DFT results

Task: estimate the r²SCAN+rVV10 result for PtS3TeW (P3m1).
Answer: volume 20.7 Å³/atom

Q: What does DFT-PBEsol give for Co2CrGe (P4/mmm) (under 2 GPa pressure)?
A: The volume is 11.3 Å³/atom.

Task: estimate the r²SCAN+D3(BJ) result for C16H8F6O6S2 (P-1) (under 1.5 GPa pressure).
Answer: volume 10.1 Å³/atom
Measurements on C16H8F6O6S2 (P-1) at ambient pressure find a volume of 11.34 Å³/atom (100 K, diffraction).

Q: What does hybrid DFT (HSE06) give for ramsdellite titanium(IV) oxide (ε_[001] = +1.2%, uniaxial)?
A: The volume is 11.4 Å³/atom.
When unstrained TiO2 (Pnma) is measured, the volume is 11.43 Å³/atom (diffraction).

Q: What does optPBE-vdW give for L12 Fe3Ga (Pm-3m)?
A: The volume is 12.3 Å³/atom.
Measurements on Fe3Ga (Pm-3m) find a volume of 12.67 Å³/atom (diffraction).

Task: estimate the MACE-MPA-0 (machine-learned potential) result for epsilon-Cu3Sn (Pmmn).
Answer: volume 14.4 Å³/atom
In the lab, it shows a volume of 14.05 Å³/atom (diffraction).

Q: What does HISS give for quaternary Heusler CoCrFeGe (F-43m) (remark: doubtful)?
A: The volume is 13.5 Å³/atom.

Task: estimate the CHGNet 0.3.0 (machine-learned potential) result for CHf2N4Ti3 (I4mm) (-1% biaxial strain parallel to (110)).
Answer: volume 10.6 Å³/atom

Q: What does rVV10 give for ordered Ta0.5Nb0.5I3Br (C2) (ε_[010] = -0.75%, uniaxial)?
A: The volume is 34.4 Å³/atom.

Q: What does DFT (r2SCAN) give for L12 Fe3Ge (ε_[001] = -2%, uniaxial) (remark: doubtful)?
A: The volume is 12.4 Å³/atom.
As measured, unstrained Fe3Ge (P63/mmc) has a volume of 12.21 Å³/atom (diffraction).

Task: estimate the DFT (r2SCAN) result for Pt5Ta3 (Cmmm).
Answer: volume 16.0 Å³/atom

Task: estimate the DFT-PBEsol result for LaAu4Pb3 (P4/mmm).
Answer: volume 24.8 Å³/atom

Q: What does DFT-PBEsol give for Al2As3In (Cmc2_1) (ε_[001] = +1.5%, uniaxial)?
A: The volume is 24.7 Å³/atom.

Task: estimate the DFT-PBEsol result for rhombohedral Lu6MoO12 (R-3).
Answer: volume 12.6 Å³/atom

Q: What does DFT-PBEsol give for monoclinic Cu2SiS3 (Cc)?
A: The volume is 17.0 Å³/atom.

Q: What does MACE-MPA-0 (machine-learned potential) give for EuHg2 (P6/mmm)?
A: The volume is 28.0 Å³/atom.
In experiments on it, the volume is 26.42 Å³/atom (diffraction).